DFT results

According to HSE, Zn₂SnSiAs₄ (space group I-42m) (under 0.5 GPa) has a calculated smallest direct gap of 0.771 eV.
At the DD-r2SCANH level, Rb2CdI3Cl (space group Immm) (on the lattice of Rb2MgI3Cl) shows a calculated smallest direct gap of 4.196 eV.
According to AM05, BaO₃ (space group Aea2) has a calculated smallest direct gap of 2.440 eV.
According to optB88-vdW, Zn₃In₂O₆ (space group R3m) (+3% equibiaxial strain in (0001), other strain components zero) has a calculated smallest direct gap of 0.656 eV. Experimentally, unstrained Zn3In2O6 (lamellar, wurtzite-type ZnO slabs interspersed with InO3 lamella, R-3m) has a band gap of 2.6 eV.
According to r²SCAN, Ti2Pd2GeSi (space group R3m) (-1.2% biaxial strain in the (0001) plane) has a calculated smallest direct gap of 1.363 eV.
At the HSE level, 4H-carborundum (space group P6₃mc) shows a calculated smallest direct gap of 4.405 eV. As measured, SiC (cubic, F-43m) has a smallest direct gap of 6.0 eV (300 K).
At the WC level, CdHgS₂ (space group P-4m2) (under 2 GPa) (remark: doubtful: the gap is so narrow that the bands may be crossed or inverted) shows a calculated smallest direct gap of 0.139 eV.
At the DD-r2SCANH level, SrAl2O4 (space group Pnma) (at 10 GPa) shows a calculated smallest direct gap of 7.867 eV. Experimentally, SrAl2O4 (P21) at ambient pressure has a band gap of 6.5 eV.